r2SCAN+SOC run on TiMo8 (C2/m), (010) surface, 8.8 Å film (remark: doubtful: it includes the strain energy of another functional's geometry) finished: surface energy = 2.97 J m⁻²
HSE run on Mg4Zn4S7Se (P3m1) finished: calculated maximum bandgap in the neighbourhood of the Fermi energy = 3.144 eV, calculated E_LUMO − E_HOMO = 3.144 eV
SevenNet-0 (machine-learned potential) run on ZrNb3N4 (P-6m2, No. 187), (11-20)-oriented surface, 7.5 Å thick film finished: surface energy = 1.70 J m⁻²
SevenNet-l3i5 (machine-learned potential) run on RuCoNiCu2Al5 (Amm2, No. 38) finished: average volume per atom = 12.7 Å³ per atom
HSE run on SrAu4CuGa2 (R-3m), (10-10) surface, 3.8 Å film finished: mean density of states in a window of roughly ±0.2 eV centred on E_F = 0.227 states/eV per atom
r²SCAN run on ordered MoSi0.5Ge1.5 (Cm, No. 8), neutral Ge vacancy (next to 5 Ge and 5 Mo), supercell size: 36 atoms finished: mean density of states in a window of roughly ±0.4 eV centred on E_F = 0.357 states/eV per atom
HSE run on Tl2S2Te (Cmc2_1, No. 36) finished: calculated VBM–CBM gap = 0.97 eV
PBEsol+SOC run on CsCrTe2 (C2/m, No. 12) finished: max. atomic spin moment m_s = 3.158 μB, largest orbital moment magnitude on any atom = 0.021 μB
PET-OMAD-S (machine-learned potential) run on Nb4IrPd3Si4 (Pm, No. 6), Ta substituting for Nb (site 3 of 4), 1 in every 8 substituted finished: energy of substitution = 0.20 eV
GGA-PBEsol run on SrGaNbO5 (C2/c, No. 15) finished: average volume per atom = 13.6 Å³ per atom
EV93 run on Mo9Pt2Ag (P2/m), Nb substituting for Mo (site 2 of 4), 1 in 18 finished: mean density of states in a window of roughly ±0.4 eV centred on E_F = 0.830 states/eV per atom
LDA run on Au2CuSn3 (Cmcm, No. 63), Pt substituting for Au, doped with 12.5% platinum finished: mean density of states in a window of roughly ±0.4 eV centred on E_F = 0.367 states/eV per atom
r²SCAN run on Zr2Si (P-62m), (10-10) surface, 12.7 Å film finished: mean density of states in a window of roughly ±0.2 eV centred on E_F = 0.824 states/eV per atom
PBEsol+U run on KGdS2 (R-3m, No. 166), N substituting for S, doped with 12.5% nitrogen finished: calculated maximum bandgap in the neighbourhood of the Fermi energy = 1.863 eV, calculated E_LUMO − E_HOMO = 0.000 eV [observed: KGdS2 (R-3m): band gap = 3.76 eV (doped, band edge in photoluminescence excitation)]
GGA-PBEsol run on ordered ScSe0.25S0.75 (Cmmm, No. 65), P substituting for S (site 1 of 2), 1 in every 12 substituted finished: mean density of states in a window of roughly ±0.4 eV centred on E_F = 0.472 states/eV per atom
GGA-PBEsol run on HfGeO4 (P4/nbm) finished: static dielectric constant κ = 20.4